{"compound": "Al5GaP2As4", "space_group": "C2", "method": "SevenNet-l3i5 (machine-learned potential)", "volume per atom [Å^3/atom]": 17.9}
{"compound": "Pt7Ag6", "space_group": "R-3m", "method": "PET-OMat-S (machine-learned potential)", "volume per atom [Å^3/atom]": 17.5}
{"compound": "Hf5ZrIr4Cu2", "space_group": "C2/m", "method": "r²SCAN", "volume per atom [Å^3/atom]": 17.2}
{"compound": "ZrTa2Fe3", "space_group": "P4/mmm", "method": "EAM (force field)", "volume per atom [Å^3/atom]": 14.4}
{"compound": "Ba2P", "space_group": "Fd-3m", "method": "PBEsol+D3(BJ)-ATM", "volume per atom [Å^3/atom]": 44.3}
{"compound": "RbMgBi", "space_group": "P4/nmm, #129", "method": "PET-OMat-S (machine-learned potential)", "volume per atom [Å^3/atom]": 37.2}
{"compound": "ordered Cd0.5Hg0.5S0.25Te0.75", "space_group": "Cm, #8", "method": "PET-OMAD-S (machine-learned potential)", "volume per atom [Å^3/atom]": 31.9}
{"compound": "SrBi2O6", "space_group": "P63/mcm, #193", "method": "PBEsol", "volume per atom [Å^3/atom]": 16.1, "measured": "SrBi2O6 (P-31m): volume 15.77 Å³/atom (diffraction)"}
{"compound": "Ta2VCr", "space_group": "P4/mmm, #123", "method": "HISS", "volume per atom [Å^3/atom]": 15.2}
{"compound": "VRh2Ga", "space_group": "P4/mmm, #123", "method": "PBEsol", "volume per atom [Å^3/atom]": 13.3}
{"compound": "Hf4FeSi", "space_group": "P4/mcc, #124", "method": "PBEsol", "volume per atom [Å^3/atom]": 18.0}
{"compound": "Rh4NiZn", "space_group": "C2/m, #12", "method": "r²SCAN+rVV10", "volume per atom [Å^3/atom]": 13.0}
{"compound": "HfTa4C5", "space_group": "I4/mmm", "method": "r²SCAN", "volume per atom [Å^3/atom]": 11.4}
{"compound": "Zr2V2CuAg3Ga8", "space_group": "Fmm2, #42", "method": "HSE06", "remark": "doubtful: the cells may be in different spin or electronic states, so their differences needn't come from the stated change", "volume per atom [Å^3/atom]": 16.9}
{"compound": "Zr6Al2P", "space_group": "P-62m, #189", "method": "HSE06", "volume per atom [Å^3/atom]": 20.3}
{"compound": "Al3Ga3S6TeSe2", "space_group": "Cm, #8", "method": "PBEsol", "volume per atom [Å^3/atom]": 23.1}
{"compound": "TaNb2WS8", "space_group": "Pmm2, #25", "method": "GFN1-xTB (tight binding)", "volume per atom [Å^3/atom]": 16.7}
{"compound": "Ca2Ni2Ga3", "space_group": "C2/m, #12", "method": "GAM", "volume per atom [Å^3/atom]": 18.9}
{"compound": "ordered ZnGeTe0.25Se0.75", "space_group": "P3m1, #156", "method": "PBEsol", "volume per atom [Å^3/atom]": 19.8}
{"compound": "ordered Ta0.5Nb0.5W0.5Mo0.5", "space_group": "Cmmm, #65", "method": "r²SCAN", "volume per atom [Å^3/atom]": 16.8}
{"compound": "MnNi4Si4Ge2", "space_group": "C2, #5", "method": "r²SCAN", "volume per atom [Å^3/atom]": 13.9}
{"compound": "Au2ZnAl2", "space_group": "Pmmn, #59", "method": "r²SCAN", "volume per atom [Å^3/atom]": 17.2}
{"compound": "CaBe2Ge2-type SrPd2Sb2", "method": "PET-MAD-S 1.6 (machine-learned potential)", "volume per atom [Å^3/atom]": 23.4}
{"compound": "FeCoNi3", "space_group": "Cmcm, #63", "method": "SevenNet-l3i5 (machine-learned potential)", "volume per atom [Å^3/atom]": 10.8}